Calculated properties

| formula | symmetry | system | observed | theory | remark | volume [Å³/atom] |
|---|---|---|---|---|---|---|
| molybdenum tin platinum selenide (MoSnPt2Se8) | P2/m | - | - | r2SCAN+rVV10 | - | 22.6 |
| iron tetrafluoride | Cmmm | under uniaxial strain of +0.75% in the [100] direction | - | r2SCAN+rVV10 | not the ground state; doubtful: two programs disagree under rVV10 | 12.1 |
| Hf3S3Se2Te | P3m1 | - | - | rev-vdW-DF2 | - | 24.4 |
| MoAl3 | P4/mmm | - | MoAl3 (Cm): volume 15.11 Å³/atom (diffraction) | r²SCAN | - | 15.5 |
| cesium cadmium oxide (Cs2CdO2) | I4/mmm | - | - | mBEEF | - | 30.1 |
| MnAg2SbS4 | I-42m | - | - | r²SCAN | - | 24.0 |
| intermetallic TaAl | Immm | - | - | optB88-vdW | - | 17.5 |
| strontium niobium tin oxide (Sr2NbSnO6) | I4/m | - | - | SOGGA | - | 13.6 |
| Al2GaP2Sb | I-4m2 | under uniaxial strain of -1.2% in the [001] direction | - | rSCAN | - | 23.0 |
| zinc-blende beryllium selenide | F-43m | P = 20 GPa | - | r2SCAN+D4 | - | 14.3 |
| intermetallic TaNb2Pt3Al6 | Cmmm | - | - | SOGGA | - | 15.2 |
| K3Br2ClF6 | C2/m | - | - | r²SCAN | - | 22.1 |
| MnFeNi10 | C2/m | - | - | GGA-PBEsol | - | 10.6 |
| ZnCu2GeTe2Se2 | P1 | - | - | r²SCAN | - | 24.4 |
| SrO2 | Immm | at 7.5 GPa | SrO2 (I4/mmm) at ambient pressure: volume 13.76 Å³/atom (diffraction) | vdW-DF3-opt2 | - | 14.0 |
| cesium rubidium manganese oxide (CsRb2MnO4) | I-4 | - | - | GGA-PBEsol | - | 22.8 |